Compound; Symmetry; Case; Theory; Remark; Highest optical phonon frequency at Γ [cm^-1]; expt.
La3Zn2Si; P4/mmm; -; DFT-PBEsol; without LO-TO splitting; 236; -
H1 I1 Se1 Ti1; R3m; -; rVV10; without LO-TO splitting; 853; -
Mo5 Ta1; P-3m1; -; hybrid DFT (HSE06); without LO-TO splitting; 245; -
BaAl2SiSn; P3m1; -; PET-OMAD-S (machine-learned potential); without LO-TO splitting; 305; -
In4PBiSb2; R3m; -; DFT-PBEsol; without LO-TO splitting; 289; -
ReRh2; Cmcm; at 5 GPa; PET-OMat-S (machine-learned potential); without LO-TO splitting; 263; -
B2 C8 Hg1 N8; P-3m1; +3% isotropic strain within the (0001) plane; HSE06+D3; without LO-TO splitting; 2407; -
HfSnO4; P2/c; -; DFT-PBEsol; without LO-TO splitting; 759; -
Ga4NP2As; Cm; +2.4% biaxial strain in the (001) plane, other dimensions held; GFN1-xTB (tight binding); without LO-TO splitting; 355; -
TaPd2In; P4/mmm; -; HISS; without LO-TO splitting; 186; -
Cu1 Pd2 Sn1; Fm-3m; with the lattice vectors of HfPd2Sn; hybrid DFT (HSE06); without LO-TO splitting; 121; -
As3GaN4; P3m1; -; DFT-PBEsol; without LO-TO splitting; 574; -
Mn1 Ta2; I4/mmm; -; HSE03+SOC; without LO-TO splitting; 279; -
F6 Ga1 In1 Mn1; P312; -; hybrid DFT (HSE06); without LO-TO splitting; 509; -
ordered Rb0.75K0.25I; Cmmm; -3% biaxial strain in (001), no Poisson relaxation; DFT (r2SCAN); without LO-TO splitting; 118; -
Au1 Ga1 O2; R-3m; -; DFT-PBEsol; without LO-TO splitting; 658; -
In1 P1 Y2; R-3m; -; DFT-PBEsol; without LO-TO splitting; 294; -
Ca1 Mn1 P2 V1; I-4m2; -; DFT-PBEsol; without LO-TO splitting; 396; -
C1 O2; R-3m; -; rVV10; without LO-TO splitting; 2248; C1 O2 (alpha-C1 O2 (cubic), Pa-3): highest zone-centre phonon 2344 cm⁻¹ (film, 65 K, infrared transmission spectroscopy)
Ga3 Hf2 W1; R-3m; -; DFT (r2SCAN); without LO-TO splitting; 322; -
Al3 Fe1; P42/mnm; -; DFT (r2SCAN); without LO-TO splitting; 446; -
bcc SeF6; -; -; rev-vdW-DF2; without LO-TO splitting; 685; -
C6 Si3 Ta2 Ti1; P3m1; shear strain of +2.4% between the [0001] and [11-20] directions; DFT (r2SCAN); without LO-TO splitting; 786; -
Ge6 S1 Se1 Te4; P3m1; -1% isotropic strain within the (0001) plane; rVV10; without LO-TO splitting; 221; -